First-principles data

DFT (r2SCAN) gives a Sc-for-La substitution in La$_{2}$NiGa$_{8}$ (space group Cmmm) (1/6 substitution) an energy of substitution of -0.1 eV. CAM-B3LYP+SOC gives Cd$_{3}$Hg$_{3}$S$_{4}$Te$_{2}$ (space group P3m1) a computed largest energy gap near the Fermi level of 2.098 eV and a computed energy separation between the highest filled and lowest empty states of 2.098 eV. DFT (PBEsol) gives an ordered In$_{0.4}$Al$_{0.6}$P(11$\bar{2}$0) slab (space group R3m) (8.0 Å thick layer) a surface energy σ of 0.8 J/m². hybrid DFT (HSE06) gives FrZnBi (space group P-6m2) a computed E$_{g}$ of 0.0 eV. HISS gives a rutile molybdenum dioxide(110) slab (6.5 Å thick layer) a maximum local spin moment of 1.277 μ_B. HSEsol predicts that a freestanding sheet of Hf$_{3}$S$_{4}$Se$_{2}$ (space group P31m) (4 monolayers) has a computed smallest valence-to-conduction band gap at the same k-point of 2.168 eV. DFT (r2SCAN) gives Sc$_{6}$AsS$_{5}$ (space group C2/m) a formation energy per atom of -2.1 eV per atom. hybrid DFT (HSE06) predicts that HfMo$_{2}$Ga$_{2}$ (space group P4/mbm) (remark: doubtful: it includes the strain energy of another functional's geometry) has a formation energy per atom of -0.3 eV per atom. DFT-LDA gives a neutral N-site vacancy (site 2 of 3) in B$_{6}$N$_{3}$P$_{2}$As (space group P3m1) (48-atom supercell, referenced to the pure elements) (remark: doubtful: it includes the strain energy of another functional's geometry) a defect formation enthalpy ΔH$_{f}$ of 3.3 eV. r2SCAN+SOC predicts that an ordered Ga$_{0.4}$Al$_{0.6}$(10$\bar{1}$1) slab (space group R$\bar{3}$m) (5.0 Å thick layer) has a computed E$_{g}$ of 0.0 eV. HSE12s gives VCo$_{2}$Ge (space group I4/mmm) a net magnetic moment μ of 0.8 μ_B/atom. PET-MAD-S 1.6 (machine-learned potential) gives a Ta$_{4}$SnC$_{2}$P(11$\bar{2}$0) slab (space group P$\bar{6}$m2) (4.9 Å thick layer) a surface energy σ of 2.4 J/m². DFT (r2SCAN) gives the (11-20) surface of Sr2Zn2GeSn (space group P-6m2) (8.9 Å film) a computed smallest valence-to-conduction band gap at the same k-point of 0.450 eV. hybrid DFT (HSE06) gives PZO (space group P2$_{1}$/c) an atomic volume of 15 Å3/atom. In experiments on PbZrO3 (Pbam), the volume is 14.25 Å³/atom (300 K, diffraction). BLYP predicts that a P-for-Se substitution in chalcopyrite silver aluminium selenide (1/16 substitution) has a net spin magnetic moment per cell of 0.998 μ_B and a maximum local spin moment of 0.209 μ_B. DFT (r2SCAN) gives a neutral P-on-Te antisite in UPTe (space group I4/mmm) (30 atoms per supercell) a density of states N(E) averaged over approximately E$_{F}$ ± 0.4 eV of 0.847 states/eV per atom, a spin polarisation in the vicinity of the Fermi level of 67.07 %, a net spin magnetic moment per cell of 18.33 μ_B and a maximum local spin moment of 1.951 μ_B.